Calculated properties

* AuTlCl4 (space group #15): r2SCAN and r2SCAN+rVV10 static dielectric constant 9.0
* V4Ba3O13 (space group #15): r2SCAN static dielectric constant 9.7; vs experiment: static permittivity 9.6 (polycrystal, microwave dielectric measurement)
* Ga3Sr3N5 (space group #2): r2SCAN static dielectric constant 16.9
* VHfF6 (space group #225): r2SCAN+U and HSE06 (remark: has imaginary modes) static dielectric constant 4.3
* Y2C3N6 (space group #12): r2SCAN static dielectric constant 10.7
* ordered CdSn0.5Si0.5As2 (space group #82): r2SCAN and r2SCAN+rVV10 static dielectric constant 15.3
* ordered Hg0.5Cd0.5Te (space group #60): r2SCAN and r2SCAN+rVV10 static dielectric constant 14.2
* B3 ZnO: r2SCAN static dielectric constant 9.3; vs experiment: ZnO (P63mc): static permittivity 8.8 (longitudinal-mode transducer)
* MnTiO4 (space group P21/c): r2SCAN+U and HSE06 static dielectric constant 49.6
* Mg3TeSe2 (space group #9): r2SCAN and r2SCAN+rVV10 static dielectric constant 6.9
* SrO2H2 (space group #62): r2SCAN static dielectric constant 9.1
* SiP2S6 (space group #146): r2SCAN and r2SCAN+rVV10 static dielectric constant 10.1
* Gd2NBr3 (space group #2): r2SCAN+rVV10 and HSE06 static dielectric constant 10.5
* TaLi3O4 (space group #13): r2SCAN static dielectric constant 18.0
* SnZnMgO4 (space group #74): r2SCAN static dielectric constant 9.4
* Ruddlesden-Popper MnCa2O4 (space group #142): r2SCAN+U and HSE06 static dielectric constant 21.6
* Cu2BaS2 (space group #139): r2SCAN static dielectric constant 22.7
* MnInCr2O6 (space group P1): r2SCAN+U and HSE06 static dielectric constant 12.2
* Mn2InCr3Se8 (space group R-3m): r2SCAN and HSE06 static dielectric constant 11.7
* GaCdAsS (space group #160): r2SCAN static dielectric constant 11.6
* C6H26As2Mn3N8S6 (space group #2): r2SCAN+rVV10 and HSE06 static dielectric constant 6.5
* CuBa2O3 (space group #71): PBEsol+U static dielectric constant 19.8
* cubic perovskite CoTlF3: r2SCAN+U and HSE06 static dielectric constant 15.2
* Au3P11 (space group #8): r2SCAN static dielectric constant 14.4